Calculated properties

[PBEsol] Hf2ZrS2Se4, 2D form, +1.5% uniaxial strain in its plane, at right angles to a shortest lattice vector: ionization potential = 5.66 eV
[PBEsol] Pd4Pt2Si3 (Amm2): volume = 14.1 Å³/atom
[PBE] SrSc2HfO6 (Imm2): theoretical band gap = 3.90 eV
[PBE+D3(BJ)] 2H-SnS2 (P-3m1), +1% uniaxial strain along [1-100], other dimensions held (remark: without LO-TO splitting): highest zone-center phonon = 331 cm-1 [observed: unstrained SnS2 (P-3m1): highest zone-centre phonon = 339 cm⁻¹ (single crystal, room-temperature far-infrared reflectivity)]